Measurements on In2O (phase not stated) find a density of 6.99 g/cm³. According to GGA-PBE, In2O (space group Pn-3m) has a density of 5.999 g/cm^3, an average distance from each atom to its closest neighbor of 2.227 Å, a lattice parameter a of 5.142 Å and a mean distance d_avg of the 2 nearest atoms from the In site of 2.227 Å.
According to GGA-PBE, Sr2In2GaPb (space group P3m1) has a density of 5.979 g/cm^3 and an average distance from each atom to its closest neighbor of 3.062 Å.
According to GGA-PBEsol, Ca2PbHfO6 (space group I4/m) has a density of 6.999 g/cm^3, an average distance from each atom to its closest neighbor of 2.137 Å, a lattice parameter a of 5.682 Å, a unit-cell parameter c of 8.258 Å and a mean distance d_avg of the 6 nearest atoms from the Hf site of 2.047 Å.
Experimentally, V3Pb (Pm-3n) has a = 4.937 Å (A15). According to r2SCAN meta-GGA, A15 V3Pb has a density of 9.588 g/cm^3, an average distance from each atom to its closest neighbor of 2.572 Å, a lattice parameter a of 4.996 Å and a mean distance d_avg of the 12 nearest atoms from the Pb site of 2.793 Å.
Experimentally, Mn (α, A12, I-43m) has a density of 7.43 g/cm³ (293 K). According to GGA-PBE, Mn (space group Im-3m) (remark: not the ground state) has a density of 8.361 g/cm^3, an average distance from each atom to its closest neighbor of 2.420 Å, a lattice parameter a of 2.795 Å and a mean distance d_avg of the 8 nearest atoms from the Mn site of 2.420 Å.
According to GGA-PBEsol, ZrTaWC3 (space group P-3m1) (ordered P-3m1 structure with 33% unlike-atom pairs) has a density of 12.18 g/cm^3, an average distance from each atom to its closest neighbor of 2.216 Å, a lattice parameter a of 3.163 Å and a unit-cell parameter c of 15.49 Å.
According to PBE+D3(BJ), SnSSe (space group P-6m2) has a density of 5.562 g/cm^3, an average distance from each atom to its closest neighbor of 2.725 Å, a lattice parameter a of 3.722 Å, a unit-cell parameter c of 11.43 Å and a mean distance d_avg of the 6 nearest atoms from the Sn site of 2.725 Å.
In experiments on AlP (cubic, F-43m), the density is 2.4 g/cm³ (300 K). At the GGA-PBEsol level, AlP (space group Pa-3) shows a density of 2.581 g/cm^3, an average distance from each atom to its closest neighbor of 2.330 Å, a lattice parameter a of 6.681 Å and a mean distance d_avg of the 4 nearest atoms from the P site of 2.390 Å.
According to r2SCAN meta-GGA, SrCaO2 (space group P4/mmm) has a density of 4.253 g/cm^3, an average distance from each atom to its closest neighbor of 2.497 Å, a lattice parameter a of 3.534 Å, a unit-cell parameter c of 4.993 Å and a mean distance d_avg of the 6 nearest atoms from the O site of 2.498 Å.
According to GGA-PBEsol, AlRhCo2 (space group R-3m) has a density of 8.628 g/cm^3, an average distance from each atom to its closest neighbor of 2.492 Å, a lattice parameter a of 2.618 Å, a unit-cell parameter c of 24.11 Å and a mean distance d_avg of the 12 nearest atoms from the Al site of 2.544 Å.
According to GGA-PBEsol, LiAlTe2 (space group R3m) has a density of 4.131 g/cm^3, an average distance from each atom to its closest neighbor of 2.582 Å, a lattice parameter a of 4.327 Å, a unit-cell parameter c of 21.50 Å and a mean distance d_avg of the 4 nearest atoms from the Te site of 2.670 Å.
At the r2SCAN meta-GGA level, Ga4TeSeS2 (space group Amm2) shows a density of 4.781 g/cm^3, an average distance from each atom to its closest neighbor of 2.490 Å, a lattice parameter a of 6.245 Å, a b-axis length of 11.23 Å and a unit-cell parameter c of 10.88 Å.
At the GGA-PBE level, TiSi4C5 (space group I-4m2) shows a density of 3.314 g/cm^3, an average distance from each atom to its closest neighbor of 1.913 Å, a lattice parameter a of 3.135 Å, a unit-cell parameter c of 22.46 Å and a mean distance d_avg of the 4 nearest atoms from the Ti site of 2.024 Å.
At the DFT-LDA level, TiNbCu4 (space group F-43m) (+2% biaxial strain in the (001) plane) shows a density of 8.390 g/cm^3, an average distance from each atom to its closest neighbor of 2.508 Å, a shortest Ti–X distance (X in the first shell) of 2.755 Å, a maximum first-shell bond length around titanium of 2.940 Å and a strain along the (001) plane normal of -2.198 %.
At the r2SCAN meta-GGA level, Au2ZnSiS4 (space group I-42m) shows a density of 6.252 g/cm^3, an average distance from each atom to its closest neighbor of 2.265 Å, a lattice parameter a of 5.288 Å, a unit-cell parameter c of 11.69 Å and a mean distance d_avg of the 4 nearest atoms from the Si site of 2.150 Å.
At the DFT-LDA level, GaIn3O6 (space group R3) shows a density of 7.292 g/cm^3, an average distance from each atom to its closest neighbor of 2.030 Å, a lattice parameter a of 5.346 Å, a unit-cell parameter c of 14.08 Å and a mean distance d_avg of the 6 nearest atoms from the In site of 2.174 Å.
At the GGA-PBEsol level, HfVO4 (space group Cm) shows a density of 6.273 g/cm^3, an average distance from each atom to its closest neighbor of 1.872 Å, a lattice parameter a of 12.72 Å, a b-axis length of 3.854 Å, a unit-cell parameter c of 6.614 Å and a β angle of the conventional unit cell of 106.6 °.
According to GGA-PBE, LiMg2Zn (space group Fm-3m) has a density of 2.768 g/cm^3, an average distance from each atom to its closest neighbor of 2.867 Å, a lattice parameter a of 6.621 Å and a mean distance d_avg of the 8 nearest atoms from the Zn site of 2.867 Å.
According to GGA-PBEsol, CuZnO2 (space group P-4m2) has a density of 5.831 g/cm^3, an average distance from each atom to its closest neighbor of 1.953 Å, a lattice parameter a of 3.137 Å, a unit-cell parameter c of 4.657 Å and a mean distance d_avg of the 4 nearest atoms from the Cu site of 1.953 Å.
According to r2SCAN meta-GGA, Y2Sc2AlInAs6 (space group P2/m) has a density of 5.365 g/cm^3, an average distance from each atom to its closest neighbor of 2.782 Å, a lattice parameter a of 6.882 Å, a b-axis length of 3.979 Å, a unit-cell parameter c of 9.709 Å and a β angle of the conventional unit cell of 90.07 °.
At the GGA-PBE level, ZrTaN2 (space group P-3m1) shows a density of 10.65 g/cm^3, an average distance from each atom to its closest neighbor of 2.253 Å, a lattice parameter a of 3.033 Å, a unit-cell parameter c of 5.878 Å and a mean distance d_avg of the 6 nearest atoms from the Zr site of 2.356 Å.
According to rev-vdW-DF2, Nb2WMoS8 (space group Pmm2) has a density of 5.377 g/cm^3, an average distance from each atom to its closest neighbor of 2.427 Å, a lattice parameter a of 3.252 Å, a b-axis length of 12.16 Å, a unit-cell parameter c of 5.641 Å and a mean distance d_avg of the 3 nearest atoms from the S site of 2.442 Å.
According to GGA-PBEsol, Na3CaLaSe4 (space group P-43m) has a density of 3.242 g/cm^3, an average distance from each atom to its closest neighbor of 2.842 Å, a lattice parameter a of 6.610 Å and a mean distance d_avg of the 4 nearest atoms from the La site of 2.899 Å.
Experiment gives VFe2Al (Fm-3m) a = 5.752 Å (polycrystal, 50 K, neutron powder diffraction). At the GGA-PBEsol level, VFe2Al (space group Fm-3m) shows a density of 7.022 g/cm^3, an average distance from each atom to its closest neighbor of 2.442 Å, a lattice parameter a of 5.640 Å and a mean distance d_avg of the 8 nearest atoms from the Fe site of 2.442 Å.
At the r2SCAN meta-GGA level, MgRuP2 (space group R3m) shows a density of 3.798 g/cm^3, an average distance from each atom to its closest neighbor of 2.303 Å, a lattice parameter a of 3.798 Å, a unit-cell parameter c of 19.67 Å and a mean distance d_avg of the 4 nearest atoms from the Mg site of 2.520 Å.
At the GGA-PBEsol level, CaCu2PbSe4 (space group I-4) shows a density of 5.462 g/cm^3, an average distance from each atom to its closest neighbor of 2.490 Å, a lattice parameter a of 5.921 Å, a unit-cell parameter c of 11.97 Å and a mean distance d_avg of the 4 nearest atoms from the Pb site of 2.745 Å.
Experiment gives GeS (amorphous) a density of 3.31 g/cm³ (freshly precipitated powder). At the r2SCAN meta-GGA level, GeS (space group P63mc) shows a density of 3.440 g/cm^3, an average distance from each atom to its closest neighbor of 2.419 Å, a lattice parameter a of 4.587 Å, a unit-cell parameter c of 5.546 Å and a minimum distance from Ge to any other atom of 2.419 Å.
Measurements on KZnAs (P63/mmc) find a = 4.23, c = 10.234 Å (diffraction). At the GGA-PBEsol level, KZnAs (space group P6_3/mmc) shows a density of 3.841 g/cm^3, an average distance from each atom to its closest neighbor of 2.786 Å, a lattice parameter a of 4.197 Å, a unit-cell parameter c of 10.17 Å and a mean distance d_avg of the 3 nearest atoms from the Zn site of 2.423 Å.
At the r2SCAN meta-GGA level, Cs2BaSnBr2Cl4 (space group I4/mmm) shows a density of 3.367 g/cm^3, an average distance from each atom to its closest neighbor of 3.102 Å, a lattice parameter a of 8.161 Å, a unit-cell parameter c of 12.19 Å and a mean distance d_avg of the 6 nearest atoms from the Ba site of 3.033 Å.
According to r2SCAN meta-GGA, TiTaSi2 (space group Pmm2) has a density of 7.742 g/cm^3, an average distance from each atom to its closest neighbor of 2.658 Å, a lattice parameter a of 2.921 Å, a b-axis length of 4.143 Å, a unit-cell parameter c of 5.052 Å and a mean distance d_avg of the 12 nearest atoms from the Ta site of 2.805 Å.
In the lab, WC (Fm-3m) shows a = 4.252 Å (β, B1 (rock-salt), single-phase cubic). In the lab, WC (simple hexagonal, P-6m2) shows a density of 15.7 g/cm³. At the GGA-PBE level, WC (space group Fm-3m) shows a density of 15.44 g/cm^3, an average distance from each atom to its closest neighbor of 2.192 Å, a lattice parameter a of 4.384 Å and a mean distance d_avg of the 6 nearest atoms from the W site of 2.192 Å.
In experiments on PbO (litharge, P4/nmm), the density is 9.334 g/cm³ (300 K, X-ray cell volume). According to GGA-PBEsol, PbO (space group Fm-3m) has a density of 10.68 g/cm^3, an average distance from each atom to its closest neighbor of 2.589 Å, a lattice parameter a of 5.178 Å and a mean distance d_avg of the 6 nearest atoms from the Pb site of 2.589 Å.